Computed values

GLLB-SC run on rhombohedral tungsten(IV) sulfide, two-dimensional structure, 2-layer slab (remark: doubtful) finished: CBM effective mass = 0.32 m0
DFT (r2SCAN) run on tetragonal Ba2 Ca1 O12 Sr1 Ti4 in No. 139 finished: CBM effective mass = 0.62 m0
DFT-PBE run on rhombohedral S3 Sb1 Tl3 in No. 160 finished: CBM effective mass = 0.37 m0; vs measured: electron mass = 0.12 m_e (10 K, from exciton line shapes in wavelength-modulated reflection)
GLLB-SC run on monoclinic Bi3 Ge2 Sb1 Te8 in No. 6 finished: CBM effective mass = 0.14 m0
revPBE run on triclinic ordered Hf0.75Zr0.25O2 in No. 1 finished: CBM effective mass = 1.56 m0
PBE+D3(BJ) run on rhombohedral Sb2 Se2 Te1 in No. 166, two-dimensional structure, layer number N = 1 finished: CBM effective mass = 0.10 m0
PBE+D3 run on tetragonal Al1 As4 Ga4 P1 in No. 119 finished: CBM effective mass = 0.05 m0
DFT-PBE run on Ge1 Pb3 Se4, two-dimensional structure finished: CBM effective mass = 0.22 m0
DFT-PBE run on triclinic Bi1 O10 P2 Sb1 in No. 2 (remark: doubtful) finished: CBM effective mass = 1.15 m0
vdW-DF-cx run on orthorhombic C1 Li4 N3 P1 Si1 in No. 38 finished: CBM effective mass = 0.59 m0
DFT-PBEsol run on orthorhombic Au2 Cs3 Ge8 Rb3 in No. 25 finished: CBM effective mass = 0.55 m0
PBE+D3(BJ) run on monoclinic Bi1 Sb5 Se3 Te6 in No. 8, two-dimensional structure, 2-layer slab finished: CBM effective mass = 0.09 m0
DFT-PBEsol run on YGaIn4N6 in P-3m1 finished: CBM effective mass = 0.10 m0
DFT (r2SCAN) run on monoclinic Cd6 S3 Se5 Zn2 in No. 8 finished: CBM effective mass = 0.12 m0
DFT-PBE run on monoclinic Ge1 Mg1 O2 in No. 11 (remark: doubtful) finished: CBM effective mass = 0.88 m0
DFT (LDA) run on orthorhombic Al2 I2 P2 Zn1 in No. 42 finished: CBM effective mass = 0.32 m0
DFT-PBE run on Tl3Cl2I in P-6m2 finished: CBM effective mass = 0.27 m0
TPSS run on tetragonal lithium tetraselenophosphate in No. 121 finished: CBM effective mass = 1.09 m0
rev-vdW-DF2 run on rhombohedral Sn1 Te2 Zn1 in No. 160, two-dimensional structure, layer number N = 1 finished: CBM effective mass = 0.33 m0
DFT-PBEsol run on monoclinic Nb1 O10 Ta2 V1 in No. 6 (remark: doubtful) finished: CBM effective mass = 1.67 m0
DFT-PBEsol run on cubic ordered AlAs0.75P0.25 in No. 215 finished: CBM effective mass = 0.30 m0
SCAN run on monoclinic yttrium orthoniobate in No. 13 finished: CBM effective mass = 2.00 m0
r2SCAN+rVV10 run on In3Ga3Se4Te2, sheet finished: CBM effective mass = 0.20 m0
DFT-PBEsol run on high quartz (silicon(IV) oxide) finished: CBM effective mass = 0.52 m0; vs measured: SiO2 (amorphous): electron mass = 0.5 m_e (film, tunnelling effective mass, thermally grown thin oxide, Fowler-Nordheim tunnelling)
rev-vdW-DF2 run on monoclinic ordered ZrS0.5Se1.5 in No. 8 (remark: doubtful) finished: CBM effective mass = 0.46 m0
DFT (r2SCAN) run on Ca4Te3Se in Pm-3m finished: CBM effective mass = 0.35 m0
DFT-PBEsol run on antifluorite dirubidium sulfide finished: CBM effective mass = 0.33 m0
DFT-PBEsol run on orthorhombic Ba1 O4 Sr1 Zr1 in No. 63 (remark: doubtful) finished: CBM effective mass = 0.52 m0
DFT-PBEsol run on tetragonal Ge1 O8 Si1 Zr2 in No. 82 finished: CBM effective mass = 1.64 m0
GLLB-SC run on monoclinic ordered SnS1.5Se0.5 in No. 8 (remark: doubtful) finished: CBM effective mass = 0.36 m0
DFT (r2SCAN) run on WMoS2Se2 in Cm, sheet, 2 layers (remark: doubtful) finished: CBM effective mass = 0.79 m0
rev-vdW-DF2 run on WSSe in Cm, sheet, 1 layer (remark: doubtful) finished: CBM effective mass = 0.33 m0